## monoclinic lithium metahafnate (Li$_2$HfO$_3$) (C2/c), (010) surface plane, thickness t = 13.4 Å
DFT (PBE) results
calculated electronic band gap: 3.2 eV

## hexagonal YGaPb (P$\bar{6}$2m)
DFT (PBEsol) results
calculated electronic band gap: 0.0 eV

## titanium monosilicide (TiSi), (100)-oriented film, approximately 11 Å thick, with Zr on the outermost Ti sites
LDA+SOC results
calculated electronic band gap: 0.0 eV

## hafnium titanate (HfTiO$_4$), (100)-oriented film, approximately 8 Å thick, with Se on the outermost O sites
hybrid DFT (HSE06) results
calculated electronic band gap: 3.9 eV

## cubic ScTaFe$_2$(110) surface (Fm$\bar{3}$m), thickness t = 8.6 Å
DFT (PBEsol) results
remark: doubtful
calculated electronic band gap: 0.0 eV

## monoclinic K$_4$Na$_4$SiGe$_3$As$_8$ (C2)
HSE06@PBE results
calculated electronic band gap: 1.4 eV

## LiO4I (I41/a), sheet, 3 layers
PBE+D3(BJ) results
calculated electronic band gap: 2.0 eV

## GeSb2Se2Te2 (R3m), sheet, 2 layers
rev-vdW-DF2 results
remark: doubtful: the gap is so narrow that the bands may be crossed or inverted
calculated electronic band gap: 0.0 eV

## orthorhombic Ga$_2$AlP$_3$ (Imm2)
DFT (PBE) results
calculated electronic band gap: 1.7 eV

## monoclinic MoPtS$_3$Se (Pm), two-dimensional (2D) nanosheet, 1-layer slab
optB88-vdW results
calculated electronic band gap: 0.3 eV

## rhombohedral sodium bismuth disulfide (NaBiS$_2$) (R$\bar{3}$m), (11$\bar{2}$0) surface plane, thickness t = 8.0 Å
DFT (PBE) results
calculated electronic band gap: 1.8 eV
lab value: NaBiS2 (alloy, Fm-3m): band gap = 1.4 eV (nanostructure, optical absorption)

## orthorhombic W$_3$MoSi$_8$(010) surface (Immm), thickness t = 3.9 Å
vdW-DF-cx results
calculated electronic band gap: 0.0 eV